First-principles data

* Ta2S5 (C2/m): GGA-PBEsol a-axis length 15.11 angstrom, unit-cell parameter b 4.661 angstrom, c-axis length 4.965 angstrom, calculated density 4.961 g/cm^3, mean NN distance 2.276 angstrom, β (conventional cell) 91.33 °
* CrCdSTe (P3m1), +0.5% strain applied along the [1-100] axis: GGA-PBEsol a-axis length 3.824 angstrom, c-axis length 6.689 angstrom, calculated density 6.373 g/cm^3, mean NN distance 2.634 angstrom, min. Te–1NN distance 2.728 angstrom, maximum first-shell Te–neighbour separation r_max 3.070 angstrom
* baddeleyite (ZrO2), (010) biaxial strain, ε = -0.8%: GGA-PBEsol a-axis length 5.087 angstrom, unit-cell parameter b 5.245 angstrom, c-axis length 5.253 angstrom, calculated density 5.923 g/cm^3, mean NN distance 2.081 angstrom, min. Zr–1NN distance 2.050 angstrom [lab value: ZrO2 (P21/c): a = 5.147, b = 5.205, c = 5.319 Å (powder XRD, on the paper's own axes); unstrained ZrO2 (monoclinic, P21/c): density = 5.7 g/cm³ (given as specific gravity)]
* LiCd3 (Fm-3m), at 3 gigapascals: r²SCAN a-axis length 6.684 angstrom, calculated density 7.657 g/cm^3, mean NN distance 2.894 angstrom, average distance from the Li site to its 8 nearest neighbors 2.894 angstrom
* Hf3Zr3Ti2O16 (C2), (010) biaxial strain, ε = +1%: GGA-PBE a-axis length 11.62 angstrom, unit-cell parameter b 5.035 angstrom, c-axis length 10.21 angstrom, calculated density 7.069 g/cm^3, mean NN distance 1.985 angstrom, min. Ti–1NN distance 1.846 angstrom
* SiGe (P21/m), (001) biaxial strain, ε = -1%: GGA-PBEsol a-axis length 5.478 angstrom, unit-cell parameter b 3.884 angstrom, c-axis length 7.888 angstrom, calculated density 3.986 g/cm^3, mean NN distance 2.365 angstrom, min. Si–1NN distance 2.345 angstrom
* SrCaRu2O6 (I-42m), at 12 gigapascals: GGA-PBEsol a-axis length 5.311 angstrom, c-axis length 7.729 angstrom, calculated density 6.487 g/cm^3, mean NN distance 2.026 angstrom
* ThAl (Cmcm), +3.6% strain applied along the [100] axis: r²SCAN a-axis length 4.650 angstrom, unit-cell parameter b 11.37 angstrom, c-axis length 4.130 angstrom, calculated density 7.881 g/cm^3, mean NN distance 2.923 angstrom, min. Th–1NN distance 3.207 angstrom [lab value: ThAl (Cmcm): a = 4.42 Å (on the paper's own axes); unstrained ThAl (Cmcm): density = 8.111 g/cm³ (X-ray density)]
* TiMoN2 (P4/mmm): GGA-PBEsol a-axis length 3.001 angstrom, c-axis length 4.263 angstrom, calculated density 7.432 g/cm^3, mean NN distance 2.122 angstrom
* CrSBr (Pmmn), +1.6% strain applied along the [001] axis: rev-vdW-DF2 a-axis length 3.516 angstrom, unit-cell parameter b 4.702 angstrom, c-axis length 8.105 angstrom, calculated density 4.063 g/cm^3, mean NN distance 2.423 angstrom, min. S–1NN distance 2.380 angstrom [lab value: CrSBr (orthorhombic FeOCl-type, Pmmn): a = 3.507, b = 4.748, c = 7.934 Å (160 K, Pmnm setting, neutron powder diffraction, on the paper's own axes); unstrained CrSBr (Pmmn): density = 4.148 g/cm³ (single crystal, 100 K, X-ray density, single-crystal X-ray diffraction)]
* AgCuMn2As2 (Pm), +1.5% strain applied along the [100] axis: GGA-PBE a-axis length 7.261 angstrom, unit-cell parameter b 3.611 angstrom, c-axis length 7.890 angstrom, calculated density 7.374 g/cm^3, mean NN distance 2.498 angstrom, min. As–1NN distance 2.410 angstrom
* spinel ZnGa2O4 (Fd-3m), +2.4% uniaxial strain along [111]: GGA-PBEsol a-axis length 8.387 angstrom, calculated density 6.056 g/cm^3, mean NN distance 1.987 angstrom, min. Zn–1NN distance 1.978 angstrom, maximum first-shell Zn–neighbour separation r_max 2.001 angstrom, mean transverse strain ε_trans -0.579 % [lab value: unstrained ZnGa2O4 (Fd-3m): density = 6.1544 g/cm³; unstrained ZnGa2O4 (spinel, Fd-3m): a = 8.32 Å]
* Ni2AlAsO6 (Cmcm): PBE+U a-axis length 8.001 angstrom, unit-cell parameter b 12.26 angstrom, c-axis length 5.318 angstrom
* AuIn4 (Ccce), -1% biaxial strain in the (010) plane: r²SCAN a-axis length 6.366 angstrom, unit-cell parameter b 12.22 angstrom, c-axis length 6.363 angstrom, calculated density 8.805 g/cm^3, mean NN distance 2.853 angstrom, min. Au–1NN distance 2.853 angstrom
* GeSi9 (R3m), +1.5% biaxial strain in the (0001) plane: DFT-LDA a-axis length 3.899 angstrom, c-axis length 46.69 angstrom, calculated density 2.637 g/cm^3, mean NN distance 2.352 angstrom, min. Si–1NN distance 2.340 angstrom, maximum first-shell Si–neighbour separation r_max 2.389 angstrom
* zinc-blende BP: GGA-PBE a-axis length 4.546 angstrom, calculated density 2.954 g/cm^3, mean NN distance 1.969 angstrom, min. P–1NN distance 1.969 angstrom, maximum first-shell P–neighbour separation r_max 1.969 angstrom [lab value: a = 4.538 Å (zincblende, 298 K), density = 2.9 g/cm³]
* InAlN2 (P3m1), -1% uniaxial strain along [0001]: GGA-PBEsol a-axis length 3.316 angstrom, c-axis length 5.394 angstrom, calculated density 5.489 g/cm^3, mean NN distance 1.949 angstrom, min. In–1NN distance 2.091 angstrom, maximum first-shell In–neighbour separation r_max 2.167 angstrom
* PbSn4Se5 (I4/mmm), (001) biaxial strain, ε = +0.8%: GGA-PBEsol a-axis length 4.260 angstrom, c-axis length 29.86 angstrom, calculated density 6.599 g/cm^3, mean NN distance 2.965 angstrom, min. Sn–1NN distance 2.946 angstrom, maximum first-shell Sn–neighbour separation r_max 3.013 angstrom
* LiPdFeF6 (P-31c): PBE+U a-axis length 5.176 angstrom, c-axis length 9.389 angstrom
* VOSe (Cmmm): GGA-PBEsol a-axis length 6.411 angstrom, unit-cell parameter b 8.906 angstrom, c-axis length 2.923 angstrom, calculated density 5.808 g/cm^3, mean NN distance 2.098 angstrom, min. Se–1NN distance 2.422 angstrom
* Pt7NiGe4Si4 (Pm), (001) biaxial strain, ε = +1.5%: GGA-PBE a-axis length 5.768 angstrom, unit-cell parameter b 3.696 angstrom, c-axis length 12.01 angstrom, calculated density 11.85 g/cm^3, mean NN distance 2.445 angstrom, min. Ge–1NN distance 2.504 angstrom
* Ge3Si3N8 (C2), (100) biaxial strain, ε = -1%: GGA-PBEsol a-axis length 9.373 angstrom, unit-cell parameter b 6.572 angstrom, c-axis length 6.511 angstrom, calculated density 4.754 g/cm^3, mean NN distance 1.758 angstrom, min. Si–1NN distance 1.728 angstrom
* ScCdInO4 (R3m), at 5 gigapascals: GGA-PBEsol a-axis length 3.420 angstrom, c-axis length 27.54 angstrom, calculated density 6.004 g/cm^3, mean NN distance 2.085 angstrom, min. Cd–1NN distance 2.141 angstrom, maximum first-shell Cd–neighbour separation r_max 2.162 angstrom
* AgTl4MnF9 (Pmc21): PBE+U a-axis length 7.904 angstrom, unit-cell parameter b 10.90 angstrom, c-axis length 6.703 angstrom
* TaTi3Si3Ge (Pmm2): GGA-PBEsol a-axis length 3.576 angstrom, unit-cell parameter b 4.421 angstrom, c-axis length 7.512 angstrom, calculated density 6.732 g/cm^3, mean NN distance 2.575 angstrom, min. Si–1NN distance 2.551 angstrom
* LuSnPBr (R3m), -0.75% strain applied along the [0001] axis: rVV10 a-axis length 3.881 angstrom, c-axis length 25.69 angstrom, calculated density 6.015 g/cm^3, mean NN distance 2.809 angstrom, min. Br–1NN distance 2.923 angstrom, maximum first-shell Br–neighbour separation r_max 2.923 angstrom
* TiWNS (P-6m2): GGA-PBEsol a-axis length 3.180 angstrom, c-axis length 11.16 angstrom, calculated density 9.435 g/cm^3, mean NN distance 2.210 angstrom
* Co3Ni5Si3Ge (Pm): GGA-PBEsol a-axis length 4.931 angstrom, unit-cell parameter b 3.691 angstrom, c-axis length 7.053 angstrom, calculated density 8.113 g/cm^3, mean NN distance 2.304 angstrom, β (conventional cell) 90.08 °
* AsCoO3 (P4mm), at 6 gigapascals: GGA-PBEsol a-axis length 3.541 angstrom, c-axis length 3.942 angstrom, calculated density 6.110 g/cm^3, mean NN distance 1.868 angstrom, average distance from the As site to its 4 nearest neighbors 2.117 angstrom
* Zr2TiMoS8 (P2/m), +2% strain applied along the [100] axis: rev-vdW-DF2 a-axis length 6.139 angstrom, unit-cell parameter b 3.454 angstrom, c-axis length 11.46 angstrom, calculated density 3.983 g/cm^3, mean NN distance 2.468 angstrom, min. Mo–1NN distance 2.460 angstrom
* FeCo2Ga (Cmmm), +1% biaxial strain in the (001) plane: GGA-PBEsol a-axis length 5.671 angstrom, unit-cell parameter b 11.43 angstrom, c-axis length 2.833 angstrom, calculated density 8.803 g/cm^3, mean NN distance 2.440 angstrom, min. Fe–1NN distance 2.427 angstrom
* MnCoAs (Pnma): GGA-PBE a-axis length 6.137 angstrom, unit-cell parameter b 3.618 angstrom, c-axis length 6.960 angstrom